Computed values

## AsCd (space group P6<sub>3</sub>/mmc)
PET-OMAD-S (machine-learned potential) results
bulk modulus: 69 GPa

## Be<sub>3</sub>MgO<sub>4</sub> (space group Amm2)
DFT (PBE) results
mean electron effective mass: 0.49 m_e

## Sc6Se2Te7 (space group C2/m)
rev-vdW-DF2 results
formation energy: -1.3 eV/atom

## CdS<sub>4</sub>Y<sub>2</sub> thiospinel, P = 1.5 GPa
DFT (PBEsol) results
remark: without LO-TO splitting
highest zone-center phonon frequency: 343 cm-1

## AgCl<sub>6</sub>Cs<sub>2</sub>P (space group P4/mmm), P = 6 GPa
DFT (PBE) results
density of states within about 0.2 eV of the Fermi level: 0.128 states/eV per atom

## 2H-Au
EAM (force field) results
volume: 17 Å³/atom
observed: volume = 17.77 Å³/atom (diffraction)

## CsF<sub>4</sub>H<sub>2</sub>K (space group I422)
DFT (PBEsol) results
volume: 16 Å³/atom

## RuCo3 (space group C2/m), on the lattice of FeCo3
DFT (PBEsol) results
net magnetic moment: 0.8 μB/atom

## PbSrTi2O6 (space group Amm2), on the lattice of BaSrTi2O6
revPBE results
theoretical smallest direct gap: 1.993 eV

## rocksalt CNb (space group Fm-3m), ε<sub>biax</sub> = +2.4% in the (001) plane, all other strains zero
DFT (PBEsol) results
remark: without LO-TO splitting
highest zone-center phonon frequency: 541 cm-1
observed: unstrained CNb (Fm-3m): zone-centre TO phonon = 17 THz (zone-centre optical mode, TO and LO not distinguished)

## Li6Cl5I (space group Cmmm)
PET-OMAD-S (machine-learned potential) results
volume: 18 Å³/atom

## ordered InAs<sub>0.5</sub>Sb<sub>0.5</sub> (space group P-4m2)
DFT (PBEsol) results
density: 5.655 g/cm³
mean distance to the nearest neighbour: 2.700 Å
lattice constant a: 4.457 Å
lattice constant c: 6.301 Å
mean distance from the In site to its 4 nearest neighbours: 2.731 Å

## ordered MnSe<sub>0.5</sub>Te<sub>0.5</sub> (space group P-4m2)
DFT (PBEsol) results
remark: not the ground state; without LO-TO splitting
highest zone-center phonon frequency: 212 cm-1

## InS<sub>2</sub>Ta (space group P6<sub>3</sub>/mmc)
DFT (PBE) results
density of states within about 0.2 eV of the Fermi level: 0.396 states/eV per atom

## Fe<sub>2</sub>GeO<sub>4</sub> (space group Fd-3m)
AM05 results
net magnetic moment: 1.1 μB/atom

## PtS2, sheet, on the lattice of PtSe2
HSEsol results
electron affinity: 4.8 eV